Calculations on SrAuSb (space group P-6m2, #187) with r2SCAN yield a V/N of 28.7 Å3/atom. Measurements on SrAuSb (P63/mmc) find a volume of 27.40 Å³/atom (diffraction). With PBEsol, we obtain for Cd3Hg3Se2Te4 (space group C222, #21) a V/N of 32.3 Å3/atom. Calculations on LuCo2Ge2 (space group I4/mmm, #139) (under uniaxial strain of -3% in the [001] direction) with r2SCAN yield a V/N of 14.9 Å3/atom. With MACE-MPA-0 (machine-learned potential), we obtain for TiPdAu2 (space group Pmmn) a V/N of 16.5 Å3/atom. With PBEsol, we obtain for Mn2Ni3Ag (space group P4/mmm, #123) a V/N of 12.3 Å3/atom. Calculations on hcp indium with r2SCAN yield a V/N of 26.4 Å3/atom. In the lab, In (I4/mmm) shows a volume of 25.49 Å³/atom (diffraction). Calculations on Zn3Y (space group Pm-3m) with r2SCAN yield a V/N of 19.0 Å3/atom. Experiment gives Zn3Y (Pnma) a volume of 18.62 Å³/atom (diffraction). Calculations on RhCuTe4 (space group P2/m, #10) (under uniaxial strain of -0.8% in the [100] direction) with SevenNet-l3i5 (machine-learned potential) yield a V/N of 25.1 Å3/atom. With HSE06, we obtain for RbKNaP (space group P63mc, #186) a V/N of 32.4 Å3/atom. Calculations on Rb2PdF3Br (space group Amm2, #38) with AM05 yield a V/N of 23.3 Å3/atom. Calculations on WMn2Si (space group Fm-3m) with mBEEF yield a V/N of 11.6 Å3/atom. Calculations on InGa5N4As2 (space group P1, #1) with HSE06 yield a V/N of 15.2 Å3/atom. With r2SCAN, we obtain for GeSi5C2 (space group P3m1, #156) a V/N of 15.1 Å3/atom. With r2SCAN, we obtain for NaAgLiRhH6 (space group F-43m, #216) a V/N of 8.9 Å3/atom. With MACE-MPA-0 (machine-learned potential), we obtain for Co2FeGa (space group P4/mmm, #123) a V/N of 11.9 Å3/atom. As measured, Co2FeGa (Fm-3m) has a volume of 11.80 Å³/atom (diffraction). With LDA, we obtain for CuHg2TlTe4 (space group Cm, #8) a V/N of 31.5 Å3/atom. Calculations on La3Zn2 (space group I4/mmm, #139) with SOGGA yield a V/N of 26.4 Å3/atom. Calculations on SrPtSb2 (space group Cmmm, #65) with HSE06 yield a V/N of 27.2 Å3/atom. With LDA+SOC, we obtain for SnGe5Se5Te (space group P3m1, #156) (at 1 GPa) a V/N of 22.4 Å3/atom. With LDA, we obtain for YNiC2 (space group Amm2, #38) a V/N of 11.5 Å3/atom. With r2SCAN+D4, we obtain for Cs3RbAs4H4 (space group P1) a V/N of 28.1 Å3/atom. With r2SCAN, we obtain for potassium hexafluorostannate (space group P-31m, #162) a V/N of 17.7 Å3/atom. Calculations on GaAlPN (space group P-4m2, #115) with PBEsol yield a V/N of 15.1 Å3/atom. With r2SCAN+D3(BJ), we obtain for In3AlP2As2 (space group Amm2, #38) a V/N of 25.3 Å3/atom.